First-principles data

CaNiAs2 (P4/nmm) by r2SCAN meta-GGA → atomic volume 19.1 A^3/atom
YCoNiGa2 (I-4m2) by r2SCAN meta-GGA → atomic volume 16.2 A^3/atom
C16H18O2 (Fdd2) by r²SCAN+rVV10 → atomic volume 8.8 A^3/atom
NiMn2Te2 (Ibam) by r²SCAN+rVV10 → atomic volume 20.0 A^3/atom
Sc8CS3 (R-3m) by r2SCAN meta-GGA → atomic volume 20.0 A^3/atom
Lu2CuB4O10 (P21/c) by r2SCAN meta-GGA → atomic volume 8.8 A^3/atom; vs lab value: volume 8.85 Å³/atom (diffraction)
CsPtAtO6 (P312) by r2SCAN meta-GGA → atomic volume 18.8 A^3/atom
Zr2Cr2Si2C (C2/m) by r2SCAN meta-GGA → atomic volume 14.4 A^3/atom
PbCdZnO4 (Imma) by r2SCAN meta-GGA → atomic volume 13.5 A^3/atom
Hf5O2 (C2/c) by r2SCAN meta-GGA → atomic volume 16.3 A^3/atom
(NH4)2Zn2P6O18·8H2O (P-1) by r²SCAN+rVV10 → atomic volume 9.3 A^3/atom; vs lab value: volume 9.66 Å³/atom (diffraction)
Cs2Au3H6 (C2/m) by r2SCAN meta-GGA → atomic volume 21.0 A^3/atom
WCr4 (I4/m) by r2SCAN meta-GGA → atomic volume 13.3 A^3/atom
ThPuP2 (R-3m) by r2SCAN meta-GGA → atomic volume 24.5 A^3/atom
Y3IrAu2 (P4/mmm) by r2SCAN meta-GGA → atomic volume 22.0 A^3/atom
Sr2LaN2 (R-3m) by r²SCAN+rVV10 → atomic volume 24.8 A^3/atom
RbLi2TlBr6 (R3) by r²SCAN+rVV10 → atomic volume 29.0 A^3/atom
Sc6RuCu5 (Cmmm) by r2SCAN meta-GGA → atomic volume 16.9 A^3/atom
Fe14NiIr (Cmmm) by r2SCAN meta-GGA → atomic volume 11.9 A^3/atom
Ba3Mg2Zn (P4/mmm) by r2SCAN meta-GGA → atomic volume 39.1 A^3/atom
RaNpS3 (Pnma) by r²SCAN+rVV10 → atomic volume 28.5 A^3/atom
Na2AgMnCl5 (Cmc2_1) by r²SCAN+U → atomic volume 23.6 A^3/atom
TaW2Mo8 (C2/m) by r2SCAN meta-GGA → atomic volume 15.9 A^3/atom
NbCo8 (I4/mmm) by r2SCAN meta-GGA → atomic volume 11.5 A^3/atom
Y3RhGe2 (Pnma) by r2SCAN meta-GGA → atomic volume 23.1 A^3/atom
BaMgAg4In2 (R-3m) by r2SCAN meta-GGA → atomic volume 23.8 A^3/atom
Rb2RaCd2O4 (C2/m) by r2SCAN meta-GGA → atomic volume 21.8 A^3/atom
C4H6AgF6N2Sb (P2_1/c) by r²SCAN+rVV10 → atomic volume 12.0 A^3/atom; vs lab value: volume 12.90 Å³/atom (100 K, diffraction)
CmHTe (P-6m2) by r2SCAN meta-GGA → atomic volume 20.7 A^3/atom
GdBi2O4F (P4/mmm) by r2SCAN meta-GGA → atomic volume 15.7 A^3/atom
La3MgBi5 (P63/mcm) by r²SCAN+rVV10 → atomic volume 30.2 A^3/atom
NaMgRuCl6 (P-31c) by r2SCAN meta-GGA → atomic volume 23.1 A^3/atom